Simulation summary

Ho3Sc2Al4 (space group P63/mcm) by r2SCAN => ratio of the second-greatest to the greatest of the three principal plasma energies 0.57, share of sunlight that a flat surface absorbs 41 %, transmittance of daylight through a film 10 nm thick 34 %, plasmonic quality −ε1/ε2 at 633 nm 0.41, reflectance at 633 nm 58 %, contrast of the reflectance between polarisations at 633 nm 6 points
Cd3Mg7Se2S8 (space group P3m1), (11-21) face by r2SCAN => surface energy 0.6 J/m²
ordered Hf0.5Ti2.5Te (space group P-4m2) by r²SCAN+rVV10 => energy of formation -0.3 eV per atom
ordered Ga0.75Al1.25O3 (space group Cm) by HSE06 => calculated band gap 5.4 eV
In6Rb2As4Se (space group Fmm2), temperature: 600, bands: hse06, carriers: holes, doping: 19 by perturbation theory (r²SCAN) => electronic permittivity, as AMSET was given it 11.9
scrutinyite (lead dioxide) by HSE06 => calculated least direct gap 0.20 eV
Nb3La3Sr2O14 (space group C2) by HSE06 => calculated least direct gap 4.34 eV
Be3Co2FeSi2 (space group P4/mmm) by r2SCAN => volume 9 Å³ per atom
cupric oxide (space group Pnma) by r²SCAN+U => volume 10 Å³ per atom [expt.: CuO (C2/c): volume 10.13 Å³/atom (diffraction)]
Y3NTe3 (space group P2_1/c) by strained cells' levels (r²SCAN, without spin-orbit coupling) => holes' deformation potential 1.0 eV
Cd2Li (space group P6_222) by r2SCAN => width of the hyperbolic range of photon energy 0.00 eV, chroma C* 0.0, lightness L* 93, redness a* 0.00, yellowness b* 0.0, least plasma energy over polarisations 6.36 eV
MgAs2P2 (space group P41212), temperature: 300 by r²SCAN+rVV10 => lattice thermal conductivity along c at 300 K by the Boltzmann equation in r2SCAN 6.23 W/(m K)
tungsten trioxide (space group P-3), temperature: 300 by HSE06 => lattice thermal conductivity along c at 300 K by the Boltzmann equation in HSE06 7.65 W/(m K)
MgPa2O6 (space group C2/c) by r²SCAN0 => net moment 0.0 μB per atom
ZrTeSe2 (space group Pmn21), carriers: both by HSE06 => least vertical distance from the electrons' band to the next, near its edge, in HSE06 0.00 eV, least vertical distance from the electrons' band to the next, near its edge, in HSE06, up to 5 eV 0.00 eV, hole mass in HSE06, in the lightest direction 0.22 mₑ, hole mass in HSE06, in the heaviest direction 3.50 mₑ, density-of-states mass of the holes in HSE06 1.33 mₑ, assured density-of-states mass of the holes in HSE06 1.33 mₑ
CuBaSbH (space group P4/nmm) by r²SCAN+rVV10 => volume 22 Å³ per atom